DFT results

Q: What does HSE12s give for Sr2IrH5 in I4mm, no. 107?
A: The calculated smallest direct gap is 1.183 eV and the hole mass (harmonic mean over directions) is 0.896 m_e.

Q: What does DFT-HSE06 give for chalcopyrite MgSnP2 (uniaxial strain ε = +3.6% along [110])?
A: The calculated smallest direct gap is 1.952 eV.

Task: estimate the DFT-r2SCAN result for Ba2FeAgO6 in Fm-3m, no. 225 (remark: not the ground state).
Answer: volume 13 Å³/atom

Task: estimate the DFT-r2SCAN result for chalcopyrite AgGaS2 in I-42d (+1.5% uniaxial strain along [001], other dimensions held) (remark: without LO-TO splitting).
Answer: highest zone-center phonon 351 cm-1
Measurements on unstrained AgGaS2 (I-42d) find a highest zone-centre phonon of 368 cm⁻¹ (a transverse E mode).

Task: estimate the MACE-MPA-0 (machine-learned potential) result for Na2SnBr4 in Cmmm.
Answer: lowest optical phonon at the zone centre (negative if imaginary) 23.54 cm⁻¹

Task: estimate the DFT-HSE06 result for NaInSnF6 in P312, no. 149.
Answer: calculated smallest direct gap 4.245 eV

Q: What does MACE-MPA-0 (machine-learned potential) give for TiNiCuAl in F-43m, no. 216 (+1% biaxial strain parallel to (001)) (remark: without LO-TO splitting)?
A: The highest zone-center phonon is 287 cm-1.

Task: estimate the DFT-HSE06 result for B20 PtAl in P213, no. 198 (-1.6% biaxial strain parallel to (111)) (remark: without LO-TO splitting).
Answer: highest zone-center phonon 363 cm-1

Q: What does DFT-PBEsol give for BaRuNiGe2 in I-4m2, no. 119?
A: The bulk modulus is 72 GPa.

Q: What does DFT-PBEsol give for Y2Co2Ga in Immm, no. 71?
A: The density of states within about 0.2 eV of the Fermi level is 0.868 states/eV per atom.

Q: What does DFT-r2SCAN give for CsCa4As3 in P4/mmm, no. 123?
A: The hole mass (harmonic mean over directions) is 0.505 m_e.

Task: estimate the TASK result for HfTeSe2S2 in P-1, no. 2.
Answer: hole mass (harmonic mean over directions) 0.266 m_e

Q: What does DFT-r2SCAN give for La2Rh3Ge in R-3m, no. 166?
A: The density of states within about 0.2 eV of the Fermi level is 0.476 states/eV per atom.

Q: What does DFT-r2SCAN give for Cr2AlC in C2/m, no. 12?
A: The density of states within about 0.4 eV of the Fermi level is 0.677 states/eV per atom, the spin polarisation near the Fermi level is -20.54 % and the largest spin moment on one atom is 0.850 μB.

Task: estimate the rVV10 result for I4BrF3 in Imm2, no. 44.
Answer: longitudinal speed of sound in a polycrystal 2.063 km/s, transverse speed of sound in a polycrystal 0.997 km/s and elastic Debye temperature 107.7 K

Task: estimate the mBJ result for CdZn3Se4 in R3m, no. 160 (3 GPa).
Answer: calculated band gap 2.4 eV
Experimentally, CdZn3Se4 (alloy, F-43m) has a band gap of 2.46 eV (film, 15 K, photoluminescence).